Within hybrid DFT (HSE06), scandium palladium copper germanide (ScPdCuGe$_{2}$) [No. 119] ((001) biaxial strain, ε = -1.2%) (remark: without LO-TO splitting) is found to have an ω$_{max}$(Γ) of 309 cm^-1.
gamma-MoC [No. 187] ((10$\bar{1}$0) biaxial strain, ε = +2%) was studied in PET-OMAD-S (machine-learned potential), where its lowest optical phonon frequency at Γ (imaginary shown as negative) equals 529.4 cm^-1.
Within rSCAN, the Zr-Ti-Pd compound ZrTiPd [No. 129] ((001) biaxial strain, ε = -0.8%) is found to have an average DOS within approximately ±0.2 eV of the Fermi level of 0.857 states/eV per atom.
Experiment gives ZnCN2 (I-42d) a volume of 13.16 Å³/atom (293 K, diffraction). Within vdW-DF3-opt1, ZnCN$_{2}$ [No. 166] is found to have a cell volume per atom of 10 Å^3/atom.
Within PBEsol+D3, C$_{2}$H$_{2}$O$_{4}$ [No. 14] (at 4 gigapascals) is found to have a lowest optical phonon frequency at Γ (imaginary shown as negative) of 118.0 cm^-1.
Within PET-OMat-S (machine-learned potential), rubidium potassium selenide (RbKSe) [No. 129] (remark: without LO-TO splitting) is found to have an ω$_{max}$(Γ) of 145 cm^-1.
NiCo$_{3}$GeSi$_{3}$ [No. 146] was studied in DFT (PBEsol), where its bulk modulus equals 218 GPa.
the Pd-Cu-Bi compound PdCu$_{4}$Bi [No. 216] was studied in hybrid DFT (HSE06) (remark: without LO-TO splitting), where its ω$_{max}$(Γ) equals 282 cm^-1.
Within DFT (r2SCAN), Sn3SiGe4 [Pm] is found to have a density of 5.231 g/cc, a mean nearest-neighbour distance of 2.514 Å, an a of 5.978 Å, a b-axis length of 4.221 Å, a c-axis lattice parameter of 8.489 Å and a conventional unit-cell parameter β of 90.19 °.
the Ba-Al-Cd compound BaAl$_{2}$Cd$_{2}$ [No. 139] was studied in rev-vdW-DF2, where its formation energy per atom equals -0.2 eV per atom.
Within DFT (PBEsol), magnesium lutetium tin oxide (MgLu$_{2}$SnO$_{6}$) [No. 148] (at the lattice parameters of MgLa$_{2}$SnO$_{6}$) is found to have a lowest optical phonon frequency at Γ (imaginary shown as negative) of 115.0 cm^-1, a direction-averaged optical dielectric constant of 4.157, a n$_{∞}$ (orientational average) of 2.039 and a birefringence (n$_{e}$ − n$_{o}$) of -0.034.
Rb2TlInTe2 [Pm] was studied in PBEsol+D3(BJ) (remark: doubtful: it includes the strain energy of another functional's geometry), where its formation energy per atom equals -0.5 eV per atom.
When NbC (Fm-3m) is measured, the volume is 11.16 Å³/atom (diffraction). Within vdW-DF3-opt1, rock-salt NbC is found to have a cell volume per atom of 11 Å^3/atom.
the Ta-Nb-W compound Ta$_{2}$Nb$_{3}$W [No. 166] was studied in DFT (PBEsol), where its cell volume per atom equals 18 Å^3/atom.
Within rVV10, aluminum bismuth selenide (AlBiSe) [No. 11] is found to have a lowest optical phonon frequency at Γ (imaginary shown as negative) of 44.93 cm^-1.
Cu$_{3}$SbS$_{4}$ [No. 215] (uniaxial strain ε = -2.4% along [111]) was studied in v2-sregTM, where its average DOS within approximately ±0.2 eV of the Fermi level equals 0.250 states/eV per atom.
CaAgSeI [No. 166] was studied in r2SCAN+D3(BJ), where its directionally averaged hole effective mass (harmonic mean) equals 0.954 m_0.
Ba2CuAgCd2S5 [Cm] (+2.25% biaxial strain in the (001) plane, other dimensions held) was studied in DFT (r2SCAN) (remark: without LO-TO splitting), where its ω$_{max}$(Γ) equals 295 cm^-1.
AgLa2C3O9F [P-6m2] was studied in DFT (PBEsol), where its formation energy per atom equals -2.2 eV per atom.
cobalt iron antimonide (CoFeSb) [No. 129] was studied in optB86b-vdW (remark: doubtful: it includes the strain energy of another functional's geometry), where its formation energy per atom equals 0.1 eV per atom.
Within OFR2, InAlPSb [No. 11] is found to have a cell volume per atom of 23 Å^3/atom.
Within mBJ, HgPbSe2 [Pmc21] is found to have a directionally averaged hole effective mass (harmonic mean) of 0.692 m_0.
Experimentally, unstrained Sr2AlNbO6 (Fm-3m) has a = 7.786 Å (experimental cell edge). double perovskite Sr$_{2}$AlNbO$_{6}$ (uniaxial strain ε = +1.5% along [111]) was studied in DFT (r2SCAN), where its a equals 7.810 Å, its density equals 5.455 g/cc, its mean nearest-neighbour distance equals 2.091 Å, its shortest Sr–neighbor distance in the first coordination shell equals 2.745 Å, its longest center-to-vertex distance in the Sr coordination polyhedron equals 2.786 Å and its ⟨ε$_{⊥}$⟩ equals -0.318 %.
Within SCAN, TaTi2Ru3 [P4/mmm] (remark: doubtful: it includes the strain energy of another functional's geometry) is found to have a formation energy per atom of -0.8 eV per atom.